r2SCAN meta-GGA predicts that Pb₄GeTe₅ (R3m, #160) has a calculated density of 7.64 g/cc, a decomposition energy (negative if stable) of 30 meV atom⁻¹ and a cohesive energy of 3.04 eV per atom. r2SCAN+rVV10 gives Cs₂TeSe₂ (Cmc2₁, #36) a bulk elastic modulus of 16 GPa. r2SCAN meta-GGA predicts that ZnMgO₂ (Pmc2₁, #26) (temperature: 300) has a lattice thermal conductivity along [001] at room temperature obtained by solving the BTE with r2SCAN force constants of 32.51 W/mK. r2SCAN meta-GGA gives Tc₃W(221) (P4₂/mmc, #131) a surface energy per unit area of 3.09 J/m^2. HSE06 hybrid DFT predicts that Sb4BO6(BO3) (P21) has a computed smallest direct gap of 4.84 eV, a computed band gap with SOC of 4.66 eV, a calculated density of 3.17 g/cc and a decomposition energy (negative if stable) of 27 meV atom⁻¹. r2SCAN meta-GGA gives Al₃Ga₃Tl₂Te₁₀ (R32, #155) a bulk elastic modulus of 19 GPa. r2SCAN+U predicts that Na4WO5 (P-1) has a shear elastic modulus of 48 GPa and a modulus of elasticity of 117 GPa. phonons alone in r2SCAN, at 300 K gives Ga₃SrBa (Cmcm, #63) an electron MFP at room temperature (r²SCAN, incl. SOC correction if any) of 2.1 nm and an intrinsic (phonon-limited) resistivity ρ_e-ph at room temperature (r²SCAN plus SOC correction, if any) of 157.43 micro-ohm cm. HSE06 hybrid DFT predicts that vanadium pentoxide (V₂O₅) (Pmmn, #59) has a computed band-gap energy of 3.73 eV. In experiments on it, the optical gap is 2.3 eV (orthorhombic layered (Pmmn), single crystal, 300 K, transmission EELS). r2SCAN meta-GGA gives silicon carbide (SiC) (R3̄m, #166) a shear elastic modulus of 195 GPa and a modulus of elasticity of 453 GPa. In experiments on SiC (6H, P63mc), the shear modulus is 194 GPa (ceramic, representative of fully dense polycrystal). In experiments on SiC (phase not stated), the Young's modulus is 400 GPa (whisker). r2SCAN+rVV10 gives In₄LaCsI₈ (P1, #1) a volume of 40.3 Å³/atom. r2SCAN meta-GGA gives Al₈Bi₈SrBa₁₅O₄₈ (R3m, #160) a computed band-gap energy of 0.53 eV. r2SCAN, with independent particles predicts that Th₈Al₁₂La₆CaNaSi₁₂O₂₀ (R3̄m, #166) (gap: HSE06, wavelength: 365, period: 100, width: 30, height: 150) has a real part of the film's complex refractive index at 365 nm of 3.17 and a film extinction coefficient at 365 nm of 2.09. r2SCAN meta-GGA predicts that Y5Mg2In15Sn2N24 (P3) has a magnetic moment per atom of 0.00 Bohr magnetons per atom. r2SCAN meta-GGA gives bismuth chloride (BiCl₃) (R3̄c, #167) a magnetic moment per atom of 0.00 Bohr magnetons per atom. ensemble Monte Carlo (on r2SCAN's valleys corrected by HSE06) gives In₃LiAs₂Se₂ (P4̄m2, #115) (bands: hse06, direction: fastest, kelvin: 300, field: 100, length: 50) a maximum electron drift velocity of 2.01 10⁷ cm/s, an electric field to reach 90% of the maximum electron drift velocity of 11 kV/cm, a field strength at which the electron drift velocity v_d peaks of 15 kV/cm, a drop in electron drift velocity from its peak to its value at twice the peak field of 30 %, a v_drift (electrons, F = 100 kV/cm) of 0.67 10⁷ cm/s and an ensemble-averaged electron energy at a field strength of 100 kV/cm of 1.061 eV. r2SCAN meta-GGA predicts that Sc₂LiO₃ (C2/m, #12) has a bulk elastic modulus of 151 GPa. PBEsol, with independent particles gives Al₂LaSi₂ (P3̄m1, #164) (gap: HSE06, wavelength: 365, period: 100, width: 30, height: 150) a real part of the film's complex refractive index at 365 nm of 3.14 and a film extinction coefficient at 365 nm of 3.23. r2SCAN+rVV10, for the best-conducting or the mean polarisation predicts that Sc₃NaS₄ (R3̄m, #166) has an E_pl of the lowest plasmon mode (best-conducting or average polarization) of 1.90 eV. a photodiode's simulation (drift-diffusion, with HSE06's gap and AMSET on r2SCAN's bands) gives mercury(II) bromide iodide (HgIBr) (Cmc2₁, #36) (wavelength: 355, thickness: 2000, diameter: 50, bias: 3, gap: HSE06, bands: semilocal) a photodiode f_3dB of 0.31 GHz, a quantum efficiency η at λ = 355 nm of 100 %, a bandwidth × quantum efficiency of 0.31 GHz and a saturation photocurrent density of 21.0 A/cm². r2SCAN meta-GGA gives Sr₂LiGe₆ (Amm2, #38) an E_f of -0.29 eV per atom. r2SCAN+U predicts that Ni₄CaO₈ (R3̄m, #166) has a shear elastic modulus of 59 GPa and a modulus of elasticity of 150 GPa. r2SCAN with the gap of HSE06, with independent particles gives Ge₄SiO₄Te₂S₄ (I4̄, #82) (gap: HSE06, wavelength: 193, period: 100, width: 30, height: 150) a real part of the film's complex refractive index at 193 nm of 2.20 and a film extinction coefficient at 193 nm of 0.87. HSE06 hybrid DFT gives magnesium silicon arsenide (MgSiAs₂) (P4₁2₁2, #92) a computed smallest direct gap of 2.10 eV. Measurements on MgSiAs2 (I-42d) find a band gap of 1.83 eV.